Benchmark for C4H8N10O8 (P-1)

Volume: lab: 9.79 Å³/atom (296 K, diffraction) | calculated: BLYP+D3 9.331 Å³/atom; DFT-LDA 8.721 Å³/atom; PET-OMAD-S+D3(BJ) (machine-learned potential) 9.706 Å³/atom; SevenNet-0+D3(BJ) (machine-learned potential) 9.886 Å³/atom; rVV10 9.653 Å³/atom; r2SCAN+rVV10 9.306 Å³/atom; r2SCAN+D3(BJ) 9.46 Å³/atom; PET-MAD-S 1.6+D3(BJ) (machine-learned potential) 9.539 Å³/atom; r2SCAN+D4 9.481 Å³/atom; HSE06+D3(BJ) 9.823 Å³/atom; vdW-DF2 10.07 Å³/atom